Simulation summary

SG4 predicts that α-Ti (P63/mmc) has a volume of 17 Å³ per atom. Experiment gives it a volume of 17.64 Å³/atom (diffraction).

r²SCAN gives Ge<sub>2</sub>SnSSe<sub>2</sub> (Imm2, #44) a volume of 24 Å³ per atom.

GGA-PBEsol predicts that Ru3Cu7 (Cm) has a volume of 12 Å³ per atom.

PET-OMat-S (machine-learned potential) predicts that Sr<sub>3</sub>In<sub>2</sub>SnGe (Imm2, #44) has a volume of 33 Å³ per atom.

GGA-PBEsol predicts that Li<sub>8</sub>Ga (I4/mmm, #139) has a volume of 18 Å³ per atom.

vdW-DF3-opt1 predicts that carbon (C) (R-3m, #166) (+1% uniaxial deformation along [0001]) has a volume of 9 Å³ per atom. Measurements on unstrained C (Fd-3m) find a volume of 5.67 Å³/atom (323 K, diffraction).

HSE06+D3 gives PS<sub>3</sub>F (Pc, #7) (biaxial ε<sub>∥</sub> = +3.6%, (100) plane) a volume of 25 Å³ per atom.

GGA-PBEsol gives MgCd<sub>2</sub>Zn<sub>3</sub>S<sub>6</sub> (P3m1, #156) a volume of 22 Å³ per atom.